ordered WSe₁.₂₅Te₀.₇₅ [P3m1], -3.6% isotropic strain within the (0001) plane by GLLB-SC => calculated minimum vertical band gap 1.256 eV
TaWC2 [P4/mmm] by PET-OMat-S (machine-learned potential) => Hill-averaged shear modulus GH 166.6 GPa, Hill-averaged Young's modulus 429.6 GPa, stiffness matrix element C11 548.0 GPa, stiffness matrix element C12 289.8 GPa, stiffness matrix element C13 173.0 GPa, stiffness matrix element C33 692.3 GPa
Cs₄ZnCl₆ [Im3̄m], uniaxially strained by +3% along [001], zero transverse strain by PBEsol => calculated electronic band gap 3.85 eV
RbCuTe [P4/nmm], -0.5% isotropic strain within the (001) plane by PBE => lowest zone-center optical phonon frequency (negative if imaginary) -29.21 1/cm
TiWRu₂ [P4/mmm] by WC => DOS within ~0.2 eV of EF 0.726 states/eV per atom, average vF 4.498 10⁵ m/s
CsNaPb₂Br₆ [P4/mmm] by WC => calculated electronic band gap 1.47 eV
ordered Hf₀.₅Zr₀.₅N [P4/nmm] by PBEsol => mean atomic volume 11.6 Å³/atom
AlB2N3 [Cm] by LDA (remark: doubtful) => hole conductivity effective mass (directional harmonic mean) 1.082 m_e
Fe₃Co₂Ni [P4/mmm] by EAM (force field) => stiffness matrix element C44 120.2 GPa
Ti₃NiSi₄ [Pm], under uniaxial strain of -0.75% in the [001] direction by PBE => longest center-to-vertex distance in the Ti coordination polyhedron 3.338 Å, mean ε_trans 0.272 %
Li₃Pd [I4/mmm], at the lattice parameters of Li₃In by PBEsol => stiffness matrix element C44 13.83 GPa
ordered MoSe₀.₅Te₁.₅ [P3m1] by LDA (VWN) => calculated electronic band gap 0.55 eV
ordered ZnS₀.₅Te₀.₅ [P3m1] by HSEsol => calculated minimum vertical band gap 1.176 eV
ZrSiC2 [P3m1] by PBE => heat of formation -0.07 eV/atom
Ni₂Cu₃Al₃ [C2/m], -1.5% isotropic strain within the (010) plane by r2SCAN => mean atomic volume 12.0 Å³/atom
Sr₂PtSeO₆ [I4/m] by PBE => heat of formation -1.50 eV/atom
KNa2BN2 [I4/mmm] by PET-OMat-S (machine-learned potential) => Hill-averaged shear modulus GH 10.37 GPa, Hill-averaged Young's modulus 28.81 GPa, stiffness matrix element C11 80.74 GPa, stiffness matrix element C12 14.71 GPa, stiffness matrix element C13 28.73 GPa, stiffness matrix element C33 88.69 GPa
germanium oxide (GeO₂) [P6₄22], at the lattice parameters of TiO₂ by r2SCAN => calculated electronic band gap 1.98 eV; vs experiment: unstrained GeO2 (rutile, P42/mnm): band gap = 4.68 eV (10 K, optical absorption)
B2 MgAg [Pm3̄m] by PBE => DOS within ~0.2 eV of EF 0.280 states/eV per atom, average vF 12.72 10⁵ m/s
zinc-blende niobium mononitride by PBEsol => DOS within ~0.2 eV of EF 0.690 states/eV per atom, average vF 3.747 10⁵ m/s
Cu₆InAuS₄ [R3̄], -1.5% isotropic strain within the (101̄0) plane by PBEsol (remark: doubtful) => DOS within ~0.4 eV of EF 0.223 states/eV per atom
ScFeRh [Imma], +3% biaxial strain in the (001) plane, other dimensions held by PET-OMat-S (machine-learned potential) => E_strained − E_unstrained 22.28 meV per atom, direction-averaged in-plane stress σip (positive for tension) 7.560 GPa
AgCuCl₂ [P3m1], under 6 GPa pressure by PBE => a-axis lattice constant 3.579 Å, cell length c 7.193 Å, calculated density 5.044 g/cc, average nearest-neighbour interatomic distance 2.274 Å, minimum distance from Cu to its nearest neighbors 2.183 Å, longest center-to-vertex distance in the Cu coordination polyhedron 2.308 Å
InAlNSb [P3m1] by PBE+D4 => DOS within ~0.2 eV of EF 0.223 states/eV per atom
beta-trisilicon tetranitride [P6₃/m], +1.5% (0001) biaxial strain, out-of-plane dimension fixed by GFN1-xTB (tight binding) => E_strained − E_unstrained 7.409 meV per atom, direction-averaged in-plane stress σip (positive for tension) 6.763 GPa
LuCoGa₅ [P4/mmm], under uniaxial strain of -1% in the [001] direction by r2SCAN => calculated electronic band gap 0.00 eV; vs experiment: unstrained LuCoGa5 (P4/mmm): band gap = 0 eV (a metal, no gap)
21R-carborundum [R3m], +1.6% isotropic strain within the (0001) plane by vdW-DF-C09 => hole conductivity effective mass (directional harmonic mean) 0.502 m_e; vs experiment: unstrained SiC (phase not stated): hole mass = 1 m_e (mean value)
GeSi3O8 [C2], -1.6% uniaxial strain along [010] by r2SCAN => electron effective mass 0.58 m_e
Ga₅AlN₆ [Cm], -3.6% (001) biaxial strain, out-of-plane dimension fixed by SevenNet-l3i5 (machine-learned potential) => E_strained − E_unstrained 41.44 meV per atom, direction-averaged in-plane stress σip (positive for tension) -17.31 GPa
SnSi₅C₃Ge₃ [P3m1], under uniaxial strain of +1% in the [0001] direction by PET-MAD-S 1.6 (machine-learned potential) => mean atomic volume 16.4 Å³/atom
MoSiC₂ [P3m1] by LDA => DOS within ~0.4 eV of EF 0.423 states/eV per atom
hafnium monosilicide (HfSi) [P6₃/mmc], from an initial WZ structure by PET-MAD-S 1.6 (machine-learned potential) => heat of formation -0.16 eV/atom; vs experiment: HfSi (Pnma): formation enthalpy = -142 kJ/mol (298 K)